[PET-OMAD-S+D3(BJ) (machine-learned potential)] AgTaCl6 (R-3), under biaxial strain of +0.75% in the (0001) plane: lowest optical phonon at the zone centre (negative if imaginary) = 53.47 cm⁻¹
[PBEsol] SrCuSn (P6_3/mmc): lowest optical phonon at the zone centre (negative if imaginary) = 57.38 cm⁻¹
[SevenNet-l3i5 (machine-learned potential)] Li2SiO3 (Cc): lowest optical phonon at the zone centre (negative if imaginary) = 180.1 cm⁻¹
[HSE06] Pd5Hf (Cmmm): lowest optical phonon at the zone centre (negative if imaginary) = 105.0 cm⁻¹
[rVV10] InS (C2/m): lowest optical phonon at the zone centre (negative if imaginary) = 43.38 cm⁻¹
[EAM (force field)] L12 Pt3Ag (Pm-3m): lowest optical phonon at the zone centre (negative if imaginary) = 103.6 cm⁻¹
[PBEsol] Ga2NAs (P3m1), under biaxial strain of +0.5% in the (11-20) plane: lowest optical phonon at the zone centre (negative if imaginary) = 46.72 cm⁻¹
[HSE06] InAl5As3P3 (P3m1), under biaxial strain of -2% in the (0001) plane: lowest optical phonon at the zone centre (negative if imaginary) = 39.74 cm⁻¹
[r2SCAN] YPdP (P6_3/mmc), under biaxial strain of +1% in the (0001) plane: lowest optical phonon at the zone centre (negative if imaginary) = 58.72 cm⁻¹
[PBEsol] C40 VSi2 (P6_222), under biaxial strain of +2% in the (11-20) plane: lowest optical phonon at the zone centre (negative if imaginary) = 156.0 cm⁻¹
[LDA] Pb3Si5 (R3m): lowest optical phonon at the zone centre (negative if imaginary) = 35.59 cm⁻¹
[HSE06] LaLi4In (Cmmm): lowest optical phonon at the zone centre (negative if imaginary) = 50.01 cm⁻¹
[SevenNet-0 (machine-learned potential)] NbAsP (C2/m), +3.6% [001]/[010] shear strain: lowest optical phonon at the zone centre (negative if imaginary) = 87.89 cm⁻¹
[PBEsol] TiPdAg2 (Pmmn): lowest optical phonon at the zone centre (negative if imaginary) = 65.64 cm⁻¹, electron-phonon coupling constant λ = 0.282, electrons' mean free path at 300 K = 6.170 nm
[PET-OMat-S (machine-learned potential)] Y2VPt3 (R-3m): lowest optical phonon at the zone centre (negative if imaginary) = 66.61 cm⁻¹
[PBEsol] Y2Ni2Sn (Immm): lowest optical phonon at the zone centre (negative if imaginary) = 105.2 cm⁻¹, electron-phonon coupling constant λ = 0.399, electrons' mean free path at 300 K = 4.539 nm
[HSE06] ZrNbGe2Sb2 (P4mm): lowest optical phonon at the zone centre (negative if imaginary) = 102.9 cm⁻¹
[HSEsol] Ta3W2Cu (P4/mmm): lowest optical phonon at the zone centre (negative if imaginary) = 64.27 cm⁻¹
[GFN1-xTB (tight binding)] Ge3Si5 (R3m), -0.8% uniaxial strain along [0001]: lowest optical phonon at the zone centre (negative if imaginary) = 51.96 cm⁻¹
[PBEsol] CaMg2Sb2 (P-3m1), +1% biaxial strain in the (0001) plane: lowest optical phonon at the zone centre (negative if imaginary) = 76.15 cm⁻¹, mean lattice thermal conductivity at 300 K = 4.677 W/(m K), lattice thermal conductivity across the c axis at 300 K = 4.739 W/(m K), lattice thermal conductivity along the c axis at 300 K = 4.554 W/(m K), mean lattice thermal conductivity at 300 K with a single isotope of each element = 4.728 W/(m K); vs lab value: unstrained CaMg2Sb2 (P-3m1): thermal conductivity 4.55 W/(m K) (polycrystal, 295 K, laser flash)
[PBEsol] Ca2MgPd2 (Immm): lowest optical phonon at the zone centre (negative if imaginary) = 95.53 cm⁻¹
[PBEsol] RbRhTe2 (R-3m), on the lattice of KRhTe2: lowest optical phonon at the zone centre (negative if imaginary) = 73.24 cm⁻¹
[LDA] Na2AgInSe2 (P-6m2): lowest optical phonon at the zone centre (negative if imaginary) = -51.75 cm⁻¹
[r2SCAN] Rb2NaCaF6 (Fm-3m): lowest optical phonon at the zone centre (negative if imaginary) = -34.90 cm⁻¹